Computed values

- orthorhombic TaRh(001) surface [Pmma, no. 51], thickness t = 9.6 Å: PBEsol theoretical E_gap 0.00 eV; vs observed: bulk TaRh (phase not stated): band gap = 0 eV (a metal, no gap)
- tetragonal Ni₂AgCu₃ [P4/mmm, no. 123]: PBEsol+DMFT theoretical E_gap 0.00 eV
- monoclinic Ca₅Pt₂ [C2/c, no. 15]: HSE06 theoretical E_gap 0.00 eV
- rhombohedral MgYPd₄Sn₂ [R3̄m, no. 166]: HSE06 theoretical E_gap 0.00 eV
- Ta₂VC₂, film, in (112̄0) orientation,, with a thickness of about 9 Å, orientation given in the ordered crystal's own axes: HSE06 theoretical E_gap 0.00 eV
- InAl2Ga2Sb5 [Imm2]: LDA theoretical E_gap 0.47 eV
- Sr3Cr2O8 [C2], (100) surface, 12.9 Å film: r²SCAN theoretical E_gap 0.00 eV
- tetragonal Ti₂MoPt [P4/mmm, no. 123]: HSE06 theoretical E_gap 0.00 eV
- trigonal Y₃PdAg₂(112̄0) surface [P3̄m1, no. 164], thickness t = 10.0 Å: HSEsol theoretical E_gap 0.00 eV
- orthorhombic Sr₃InAlSi₂(010) surface [Imm2, no. 44], thickness t = 7.2 Å: HSE12s theoretical E_gap 0.00 eV
- Ca2Pt2Ge [Fdd2], (100) surface, 9.7 Å film: HSE12s theoretical E_gap 0.00 eV
- Au2AgAl [P4/mmm], (110) surface, 8.7 Å film: HSE06 theoretical E_gap 0.00 eV
- tetragonal IrCu(101) surface [P4/nmm, no. 129], thickness t = 10.1 Å: HSE06 theoretical E_gap 0.00 eV
- Mg3Ru2PtSn3 [P-62m], (10-10) surface, 12.9 Å film: HSE06 theoretical E_gap 0.00 eV
- CdI2-type hafnium(IV) sulfide: optB88-vdW theoretical E_gap 1.13 eV; vs observed: band gap = 1.7 eV
- Sr2PdCuAs4, (110) film, about 8 Å thick (on the ordered crystal's own axes), with Pt for the outermost Pd: r²SCAN theoretical E_gap 0.00 eV